First-principles data

Ta2Pd4Hg3 (space group C2/m); HSE06 (remark: doubtful: it includes the strain energy of another functional's geometry); formation energy: -0.14 eV atom⁻¹
Ga$_{3}$InN$_{3}$Sb (space group P3m1, no. 156); PET-MAD-S 1.6 (machine-learned potential); formation energy: -0.18 eV atom⁻¹
La$_{2}$MgGeO$_{6}$ (space group R-3, no. 148); TM; formation energy: -3.03 eV atom⁻¹
MgAg2TiSe4 (space group I-4); AM05; formation energy: -0.66 eV atom⁻¹
tetragonal YOCl (space group P4/nmm); PBEsol; formation energy: -3.20 eV atom⁻¹ [measured: formation enthalpy = -1005 kJ/mol, or -3.472 eV/atom (powder, 298 K, solution calorimetry in 4 N HCl)]
Cd$_{2}$Mg$_{2}$CsAs$_{3}$ (space group Pmmm, no. 47); rSCAN (remark: doubtful: it includes the strain energy of another functional's geometry); formation energy: -0.59 eV atom⁻¹
SnAl$_{2}$Si$_{3}$O$_{11}$ (space group P1, no. 1); LDA (remark: doubtful: it includes the strain energy of another functional's geometry); formation energy: -2.82 eV atom⁻¹
Nb$_{2}$FeTeS$_{5}$ (space group Cm, no. 8); r2SCAN (remark: doubtful: it includes the strain energy of another functional's geometry); formation energy: -0.85 eV atom⁻¹